Simulation summary

1. YPd2In (space group Fm-3m): r2SCAN+rVV10 computed band gap 0.00 eV
2. Al3ZnNi4 (space group #47): r²SCAN computed band gap 0.00 eV
3. Ba2MgTeO6 (space group Fm-3m): HSE computed band gap 3.94 eV
4. LuGaB2O6 (space group #148): HSE computed band gap 6.88 eV
5. Sr2CaP2O8 (space group #166): HSE computed band gap 7.41 eV
6. Magnéli phase Ti5O9: HSE computed band gap 1.51 eV
7. ZnCdSi2As4 (space group #82): HSE computed band gap 1.70 eV
8. PdSO3 (space group #11): G0W0 with spin-orbit coupling computed band gap 2.79 eV
9. Mg5VO6 (space group P2/m): r2SCAN+U computed band gap 2.64 eV
10. tetragonal MoBaO4: r²SCAN computed band gap 4.49 eV; vs lab value: band gap = 4.43 eV (Urbach fit of absorption edge)
11. Li6Nb2O7 (space group P-1): HSE computed band gap 1.29 eV
12. V2LiNaO6 (space group #15): HSE computed band gap 4.70 eV